In experiments on CuAlO2 (R-3m), the hole mass is 0.6 m_e (delafossite 3R, single crystal, in the basal plane, 300 K, ARPES). According to r2SCAN meta-GGA, delafossite CuAlO2 (R-3m) (remark: doubtful) has a hole mass (harmonic mean over directions) of 2.095 m_e.
According to DFT (PBE), HTaO3 (R3c) has a hole mass (harmonic mean over directions) of 0.841 m_e and a highest zone-centre vibration of the computed cell of 1266 cm⁻¹.
According to PBEsol+U, ordered PbZr0.5Ti0.5O3 (Pmm2) (remark: doubtful) has a hole mass (harmonic mean over directions) of 0.566 m_e.
According to DFT (PBEsol), SrCaTi2O6 (Fm-3m) (remark: doubtful) has a hole mass (harmonic mean over directions) of 1.124 m_e.